HSE06 hybrid DFT gives a (110) film of Sr4ZnIn (about 8 Å thick, with Al for the outermost In) a work function of 2.82 eV.
r2SCAN+rVV10 gives Cl_{S} (site 1 of 2) in C2N2S2Sn in P-1 (substituted fraction x = 1/8) a M_tot per cell of 1 Bohr magnetons and a maximum site-projected spin moment of 0.302 Bohr magnetons.
r2SCAN meta-GGA gives CaCuMg3Se5 in Imm2 a heat of formation of -1.27 eV per atom.
rMS-RPBEl predicts that Zn_{Zr}^0 (8-fold site) in Sb3ZnZr5 in P6_3/mcm (36-atom host supercell, chemical potentials taken from the elemental phases) (remark: doubtful: it includes the strain energy of another functional's geometry) has a defect formation energy of 1.96 eV.
OFR2 gives Sb2VZr6 in P-62m a heat of formation of -0.47 eV per atom.
r2SCAN meta-GGA predicts that Zn substituting for Mo in MoAl5 in R-3c (25% Zn) has a cell parameter a of 4.902 angstrom, a c lattice constant of 26.59 angstrom, a ⟨d⟩ from the doped site to its 12 NNs of 2.816 angstrom and a relative change in volume per atom of 1.421 %.
r2SCAN meta-GGA gives Co3Ga2Ge2 in C2/m a V/N of 12.9 Å³ per atom.
HSE06+D3(BJ) gives ordered Zr0.75Ti0.25Te2 in R-3m (remark: doubtful: it includes the strain energy of another functional's geometry) a heat of formation of -0.93 eV per atom.
DFT (PBEsol) gives Hf_{Zr} in CuMgRhZr in F-43m (substituted fraction x = 1/8) a D(E) averaged from about 0.4 eV below to about 0.4 eV above EF of 0.705 states/eV per atom.
HISS gives La_{Na}^0 (site 1 of 2) in Cl6KLaNa2 in R3 (periodic cell with 30 atoms) a computed largest energy gap near the Fermi level of 5.939 eV and a computed energy gap between occupied and unoccupied states of 0.999 eV.
SevenNet-0 (machine-learned potential) predicts that Rh substituting for Ir in SrCa2LaIr in P2/m (1 in 6) has a substitutional energy of -0.09 eV.
HSE12 gives the (100) surface of Ag2CdSiS4 in I-42m (5.5 Å film) a computed E_gap of 3.77 eV. In experiments on bulk Ag2CdSiS4 (Pmn21), the band gap is 2.56 eV (powder, diffuse reflectance).
MACE-MPA-0 (machine-learned potential) predicts that V_{Fe}^0 (4-fold site) in Fe6Ge2Si in P31m (27-atom host supercell, chemical potentials taken from the elemental phases) has a defect formation energy of 0.90 eV.
DFT (PBEsol) predicts that ordered Sr4As0.5P2.5 in I-4 has an elastic tensor component C33 of 90.13 GPa, an elastic tensor component C44 of 18.42 GPa and a νH of 0.273.
r2SCAN meta-GGA predicts that S_{i}^0 in AsS2Sc3 in Immm (periodic cell with 30 atoms) has a D(E) averaged from about 0.4 eV below to about 0.4 eV above EF of 0.422 states/eV per atom.
optPBE-vdW gives a slab model of the (100) surface of BaNiO2 (thickness t ≈ 14 Å) a work function of 3.59 eV.
HSE06 hybrid DFT predicts that the (100) surface of V8Ir in I4/mmm (13.3 Å film) has a computed E_gap of 0.00 eV.
r2SCAN-L gives Ca2O7Ru2 in I4_1/amd a D(E) averaged from about 0.4 eV below to about 0.4 eV above EF of 0.687 states/eV per atom.
DFT-LDA gives AlCr4V in F-43m a D(E) averaged from about 0.4 eV below to about 0.4 eV above EF of 0.592 states/eV per atom.
HSE06 hybrid DFT predicts that the (100) surface of BaFeRhP2 in I-4m2 (3.8 Å film) (remark: doubtful: it includes the strain energy of another functional's geometry) has a surface energy σ of 0.73 J/m^2.
AM05 predicts that Sb_{Ge}^0 (6-fold site) in BiGeSbTe4 in P2 (28-atom host supercell, chemical potentials taken from the elemental phases) (remark: doubtful: it includes the strain energy of another functional's geometry) has a defect formation energy of 0.06 eV.
DFT (PBEsol) predicts that a (1 0 0)-oriented Pd2SiY surface in Pnma (slab thickness = 7.3 Å) has a work function of 4.63 eV.
DFT (PBEsol) predicts that Fe3Pt2Si2 in C2/m has a D(E) averaged from about 0.4 eV below to about 0.4 eV above EF of 0.797 states/eV per atom, a DOS spin polarization near EF of -38.19 %, a Voigt–Reuss–Hill shear modulus of 67.96 GPa, a VRH Young's modulus of 183.7 GPa, a max. Γ phonon freq. (computed cell) of 367.4 1/cm and a maximum site-projected spin moment of 2.148 Bohr magnetons.
r2SCAN+rVV10 gives Sc25Cd2N27 in I4/mmm (middle pair) (remark: doubtful: it includes the strain energy of another functional's geometry) a pair interaction energy (negative = attractive) of 0.086 eV.